DFT results

A neutral Ga antisite on the Au site (Ga_Au) (site 4 of 4) in Ga2Au8Mg (P-1) (supercell of 33 atoms) was studied in LDA, where its N(E) within ~0.4 eV of E_F equals 0.277 states/eV per atom.
InGa4NAs4 (Cm) was studied in PET-OMAD-S (machine-learned potential), where its bulk modulus B_0 equals 72 GPa.
RuLaAsO (P4/nmm) was studied in MACE-MPA-0 (machine-learned potential), where its ΔH_f equals -2.0 eV per atom.
Within r2SCAN, the (11-20) surface plane of PdTi2N (P63/mmc) (film 7.4 angstroms in thickness) is found to have a vacuum work function of 3.5 eV.
An Au substitutional on Si (Au_Si) (site 1 of 2) in B3Si (Imma) (substituted fraction x = 1/16) was studied in LDA, where its computed largest spacing between adjacent energy levels near the Fermi level equals 1.044 eV and its computed E_gap (HOMO-LUMO) equals 0.000 eV. Experimentally, undoped B3Si (Imma) has a band gap of 2.0 eV (diffuse reflectance).
GaBa (P63/mmc) was studied in LDA+SOC (remark: doubtful), where its average Fermi velocity equals 3.516 10⁵ m/s.
Within PBEsol, Ga2Zn2YSr (P-3m1) is found to have a N(E) within ~0.4 eV of E_F of 0.383 states/eV per atom.
An Al substitutional on Ga (Al_Ga) (12-fold site) in Ga5IrU (P4/mmm) (substituted fraction x = 1/20) was studied in r²SCAN+D3(BJ), where its energy of substitution equals 0.1 eV.